DFT results

Formula  Space group  Method  Theoretical band gap E<sub>g</sub> [eV]  observed
defect chalcopyrite ZnGa2Se4  I-4  DD-r²SCANH with spin-orbit coupling  2.8  band gap 2.2 eV (defect chalcopyrite, 298 K, approximate)
Ag<sub>2</sub>CdO<sub>4</sub>  I4<sub>1</sub>/amd  evGW0  2.2  -
Mg3Ti2O7  Cmc21  DD-r²SCANH  5.3  -
ordered CdSe<sub>0.875</sub>S<sub>0.125</sub>  F-43m  DFT-HSE06  1.5  -
silicon oxide phosphate  R-3  DFT-HSE06  7.9  -
niobium oxyphosphate  Cc  DD-r²SCANH with spin-orbit coupling  6.1  -
Li<sub>2</sub>HfS<sub>3</sub>  C2/m  DFT-r2SCAN  2.1  -
BaSeF  C2/m  DFT-HSE06  2.9  -
calcium metagermanate  C2/c  DFT-HSE06  5.0  -
Mg<sub>2</sub>BN<sub>2</sub>Br  C2/c  DFT-HSE06  4.6  -
ZnInAsSe  R3m  DFT-HSE06  1.0  -
Cs2Te5  Cmcm  HSEsol  0.9  -
AgAl<sub>3</sub>As<sub>2</sub>Te<sub>2</sub>  P-4m2  an optimally tuned hybrid with spin-orbit coupling  1.8  -
Bi<sub>3</sub>FeO<sub>7</sub>  C222<sub>1</sub>  DFT-HSE06  0.1  -
Ag<sub>3</sub>Ga(PO<sub>4</sub>)<sub>2</sub>  C2/m  TASK  2.8  -
Sr<sub>2</sub>SiS<sub>4</sub>  P2<sub>1</sub>/m  DFT-HSE06  4.0  band gap 4.35 eV (monoclinic P21/m, powder, diffuse reflectance)